Computed values

PBEsol run on tetragonal tantalum arsenide (space group I4_1md) finished: density = 12.43 g/cm³, mean distance to the nearest neighbour = 2.597 Å, lattice constant a = 3.432 Å, lattice constant c = 11.60 Å, mean distance from the As site to its 6 nearest neighbours = 2.604 Å; vs experiment: a = 3.435, c = 11.641 Å (body-centred tetragonal NbAs type, literature crystal structure determination)
PBEsol run on platinum finished: density = 21.58 g/cm³, mean distance to the nearest neighbour = 2.769 Å, lattice constant a = 3.916 Å, mean distance from the Pt site to its 12 nearest neighbours = 2.769 Å; vs experiment: density = 21.4 g/cm³ (fcc, 293 K), a = 3.924 Å (fcc)
PBEsol run on RhNiAg2 (space group P4/mmm) finished: density = 10.99 g/cm³, mean distance to the nearest neighbour = 2.669 Å, lattice constant a = 2.690 Å, lattice constant c = 7.882 Å, mean distance from the Ag site to its 14 nearest neighbours = 2.872 Å
PBEsol run on titanium nitride, +1.2% uniaxial strain along [001] finished: density = 5.486 g/cm³, mean distance to the nearest neighbour = 2.098 Å, shortest distance from Ti to its first shell of neighbours = 2.098 Å, longest distance from Ti to its first shell of neighbours = 2.127 Å, mean transverse strain = -0.174 %; vs experiment: unstrained TiN (Fm-3m): density = 5.43 g/cm³ (theoretical (fully dense) value)
PBEsol run on tetragonal La2Bi (space group I4/mmm) finished: density = 8.246 g/cm³, mean distance to the nearest neighbour = 3.323 Å, lattice constant a = 4.625 Å, lattice constant c = 18.33 Å, mean distance from the La site to its first shell of neighbours = 3.605 Å
PBEsol run on C15 ScAl2 (space group Fd-3m) finished: density = 3.078 g/cm³, mean distance to the nearest neighbour = 2.815 Å, lattice constant a = 7.530 Å, mean distance from the Sc site to its 16 nearest neighbours = 3.156 Å; vs experiment: density = 3.017 g/cm³ (X-ray density), a = 7.579 Å (MgCu2 type)
PBEsol run on Ba2CuO2Br (space group R-3m) finished: density = 4.933 g/cm³, mean distance to the nearest neighbour = 2.313 Å, lattice constant a = 4.254 Å, lattice constant c = 29.00 Å, mean distance from the Br site to its 6 nearest neighbours = 3.407 Å; vs experiment: a = 4.281, c = 29.417 Å
PBEsol run on double perovskite Ba2CdWO6 finished: density = 7.652 g/cm³, mean distance to the nearest neighbour = 2.160 Å, lattice constant a = 8.334 Å, mean distance from the Cd site to its 6 nearest neighbours = 2.245 Å
PBEsol run on Sr3NBi (space group Pm-3m) finished: density = 5.806 g/cm³, mean distance to the nearest neighbour = 2.804 Å, lattice constant a = 5.180 Å, mean distance from the Sr site to its 2 nearest neighbours = 2.590 Å; vs experiment: a = 5.207 Å (cubic antiperovskite)
PBEsol run on cubic Lu3TiH8 (space group Pm-3m) finished: density = 8.649 g/cm³, mean distance to the nearest neighbour = 1.993 Å, lattice constant a = 4.813 Å, mean distance from Lu to its 8 nearest neighbours = 2.135 Å, mean distance from Ti to its 8 nearest neighbours = 1.945 Å
PBEsol run on MgSO4 (space group I-4) finished: density = 1.922 g/cm³, mean distance to the nearest neighbour = 1.553 Å, lattice constant a = 5.221 Å, lattice constant c = 7.630 Å, mean distance from the Mg site to its 4 nearest neighbours = 1.933 Å; vs experiment: MgSO4 (orthorhombic, Cmcm): density = 2.96 g/cm³
PBEsol run on cubic Sr3CaTe4 (space group Pm-3m) finished: density = 4.835 g/cm³, mean distance to the nearest neighbour = 3.268 Å, lattice constant a = 6.537 Å, mean distance from Sr to its 6 nearest neighbours = 3.268 Å, mean distance from Ca to its 6 nearest neighbours = 3.268 Å
r2SCAN run on LuNi2Ga2 (space group I4/mmm) finished: density = 9.194 g/cm³, mean distance to the nearest neighbour = 2.483 Å, lattice constant a = 3.948 Å, mean distance from the Ga site to its 5 nearest neighbours = 2.370 Å
PBEsol run on cubic Ba4SO3 (space group Pm-3m) finished: density = 5.439 g/cm³, mean distance to the nearest neighbour = 2.885 Å, lattice constant a = 5.771 Å, mean distance from S to its 6 nearest neighbours = 2.885 Å, mean distance from O to its 6 nearest neighbours = 2.885 Å
r2SCAN run on tetragonal CuAl5 (space group P4/mmm) finished: density = 3.663 g/cm³, mean distance to the nearest neighbour = 2.693 Å, lattice constant a = 2.796 Å, lattice constant c = 11.51 Å, mean distance from the Cu site to its 12 nearest neighbours = 2.659 Å
PBEsol run on hexagonal HfMo3N4 (space group P-6m2) finished: density = 10.62 g/cm³, mean distance to the nearest neighbour = 2.142 Å, lattice constant a = 2.933 Å, lattice constant c = 10.97 Å, mean distance from the Mo site to its 6 nearest neighbours = 2.149 Å
PBEsol run on MgGeAs2 (space group I-42d) finished: density = 4.155 g/cm³, mean distance to the nearest neighbour = 2.483 Å, lattice constant a = 5.973 Å, lattice constant c = 11.06 Å, mean distance from the As site to its 4 nearest neighbours = 2.527 Å
PBEsol run on B2 MgAg, +1.6% biaxial strain in the (110) plane finished: density = 6.069 g/cm³, mean distance to the nearest neighbour = 2.839 Å, shortest distance from Mg to its first shell of neighbours = 2.839 Å, longest distance from Mg to its first shell of neighbours = 2.890 Å, strain normal to the (110) plane = -1.087 %; vs experiment: unstrained MgAg (Pm-3m): density = 6.042 g/cm³ (single crystal, 298 K)
PBEsol run on hexagonal cadmium sulphide finished: density = 4.833 g/cm³, mean distance to the nearest neighbour = 2.525 Å, lattice constant a = 4.130 Å, lattice constant c = 6.720 Å, mean distance from the Cd site to its 4 nearest neighbours = 2.526 Å; vs experiment: density = 4.84 g/cm³ (wurtzite), a = 4.135, c = 6.749 Å (wurtzite, 298 K)
PBEsol run on trigonal NiRu2Al3 (space group P-3m1) finished: density = 7.465 g/cm³, mean distance to the nearest neighbour = 2.517 Å, lattice constant a = 4.160 Å, lattice constant c = 5.072 Å, mean distance from Ru to its 8 nearest neighbours = 2.543 Å, mean distance from Ni to its 8 nearest neighbours = 2.546 Å
PBEsol run on InAuPdGe (space group P3m1) finished: density = 10.64 g/cm³, mean distance to the nearest neighbour = 2.634 Å, lattice constant a = 3.884 Å, lattice constant c = 5.861 Å, mean distance from the Ge site to its 6 nearest neighbours = 2.633 Å
PBEsol run on cubic LiRhGa2 (space group Fm-3m) finished: density = 7.724 g/cm³, mean distance to the nearest neighbour = 2.592 Å, lattice constant a = 5.985 Å, mean distance from the Rh site to its 8 nearest neighbours = 2.592 Å; vs experiment: a = 6 Å (single crystal, 295 K, single-crystal X-ray diffraction)
PBEsol run on YLuCo6B4 (space group P6/mmm) finished: density = 8.790 g/cm³, mean distance to the nearest neighbour = 2.184 Å, lattice constant a = 4.917 Å, lattice constant c = 5.962 Å, mean distance from Y to its 20 nearest neighbours = 2.878 Å, mean distance from Lu to its 20 nearest neighbours = 2.871 Å
PBEsol run on fcc calcium, -1.5% biaxial strain in the (001) plane finished: density = 1.659 g/cm³, mean distance to the nearest neighbour = 3.799 Å, shortest distance from Ca to its first shell of neighbours = 3.799 Å, longest distance from Ca to its first shell of neighbours = 3.866 Å, strain normal to the (001) plane = 1.905 %; vs experiment: unstrained Ca (α, Fm-3m): density = 1.55 g/cm³ (300 K)